Simulation summary

TaB (Cmcm) was studied in BEEF-vdW, where its volume equals 11.4 A^3/atom. In the lab, it shows a volume of 11.21 Å³/atom (diffraction). Within PBEsol, Nb2Pd3 (#71) (+3% uniaxial strain along [010]) is found to have a frequency of the lowest Γ-point optical mode (negative values denote imaginary frequencies) of 81.05 1/cm. Within LDA, TiIn3 (I4/mmm) is found to have a DOS near E_F (about ±0.2 eV) of 0.489 states/eV per atom, a Fermi velocity averaged over the Fermi surface of 4.487 10⁵ m/s, a G_VRH of 49.94 GPa, a VRH-averaged elastic modulus E of 126.8 GPa, an elastic stiffness constant C11 of 147.5 GPa and an elastic stiffness constant C12 of 85.08 GPa. Within HSE06, ordered Mg0.5Cd0.5Te (#115) is found to have a calculated VBM–CBM gap of 2.30 eV. ZrPt2S4Se2 (#8) was studied in rVV10, where its volume equals 22.1 A^3/atom. In2Ga2N3As (#156) was studied in r2SCAN, where its length of lattice vector a equals 3.564 angstrom, its unit-cell parameter c equals 11.69 angstrom, its ρ_calc equals 6.277 g/cc and its average nearest-neighbor distance equals 2.066 angstrom. Within LDA, LiZr3 (#59) (remark: doubtful: it includes the strain energy of another functional's geometry) is found to have an E_f of 0.23 eV atom⁻¹. Within OFR2, Ti3Au (I4/mmm) is found to have a volume of 16.4 A^3/atom. In the lab, Ti3Au (Pm-3m) shows a volume of 17.83 Å³/atom (diffraction). MoTiSiGe3 (#5) (-2.25% biaxial strain in the (010) plane, other dimensions held) was studied in BEEF-vdW, where its DOS near E_F (about ±0.2 eV) equals 0.442 states/eV per atom, its E(ε) − E(0) equals 20.52 meV per atom and its mean in-plane normal stress in the tension-positive convention equals -9.989 GPa. Ti2GaGe3 (#38) (+2.4% biaxial strain in the (001) plane) was studied in HSE06, where its E(ε) − E(0) equals 15.96 meV per atom and its mean in-plane normal stress in the tension-positive convention equals 6.510 GPa. YNi3Au2 (#191) was studied in BEEF-vdW, where its E_f equals -0.32 eV atom⁻¹. TiNb2Si2C5 (#160) (on the lattice of HfNb2Si2C5) was studied in r2SCAN, where its DOS near E_F (about ±0.2 eV) equals 0.377 states/eV per atom. Within BEEF-vdW, K2CaHfS4 (P2/m) (remark: without LO-TO splitting) is found to have an ω_max(Γ) of 305 1/cm. MgLaY (#107) was studied in r2SCAN, where its Fermi velocity averaged over the Fermi surface equals 2.057 10⁵ m/s, its ħω_p (directional average) equals 2.392 eV, its in-plane Drude plasma frequency equals 2.712 eV, its bare c-axis plasma frequency ω_p,c equals 1.567 eV, its ρ × λ (directional average) equals 20.25 10⁻¹⁶ Ω m² and its in-plane ρ_0 × λ (⊥ c) equals 16.05 10⁻¹⁶ Ω m². NaLiRaSnSe4 (#82) was studied in r2SCAN+D3(BJ), where its electron effective mass m* equals 0.59 m₀. Within MS-B86bl, Au2NiSn (#123) is found to have a volume of 16.5 A^3/atom.